Simulation summary

Formula  Space group  System  Method  Result  measured
Mn2P  Pnma  -  DFT (r2SCAN)  average volume per atom 12.0 Å³/atom  Mn2P (P-62m): volume 12.26 Å³/atom (diffraction)
Ag2La2Ti3O10  I4/mmm, no. 139  -  DFT (PBE)  enthalpy of formation -2.65 eV/atom  -
CaLu2O4  Cmcm, no. 63  -  hybrid DFT (HSE06)  theoretical band-gap energy 4.76 eV  -
Gd6PdGa3  Immm, no. 71  -  the learned potential PET-OMATPES (at r2SCAN's structures)  formation energy predicted by a machine-learning potential -0.589 eV/atom; energy above the convex hull of other compositions from a machine-learning potential 12 meV atom⁻¹; machine-learned force field (MLFF) pressure in the DFT-optimised unit cell 0.0 GPa  -
Nb2CuC MAX phase  -  compare: mixture  BEEF-vdW  formation energy calculated with the BEEF-vdW functional -0.207 eV/atom; BEEF-vdW ensemble standard deviation of the formation energy 0.118 eV/atom; ensemble spread of the energy of decomposition into competing phases 23 meV atom⁻¹; fraction of ensemble samples in which its formation from the competing phases is energetically favourable 0.0 %  -
CaB2C2  I4/mcm, no. 140  -  derived from r2SCAN and from AFQMC on cohesion (with the RPA's size correction)  AFQMC cohesive energy density 0.583 eV/Å³  -
Li2HfN2  P-3m1  -  hybrid DFT (HSE06)  enthalpy of formation -1.25 eV/atom  -
KVF6  R-3m, no. 166  -  DFT (PBE)  theoretical band-gap energy 3.01 eV  -
KSn2IrS6  P-31m, no. 162  -  DFT (r2SCAN)  D_calc 3.99 g cm⁻³; energy relative to competing phases -91 meV atom⁻¹; cohesive energy (E_coh) 4.02 eV/atom  -
ScTi3S6  P1  -  DFT (PBE)  enthalpy of formation -1.54 eV/atom  -
RbBiF6  R-3m, no. 166  -  DFT (PBE)  enthalpy of formation -2.21 eV/atom  -
K4Ge2Os2O11  R-3m, no. 166  -  DFT (r2SCAN)  maximum local moment m_max 1.01 μ_B; saturation magnetic polarisation Js 0.00 T; energy advantage of parallel spin alignment over the best alternative arrangement -243 meV per magnetic atom  -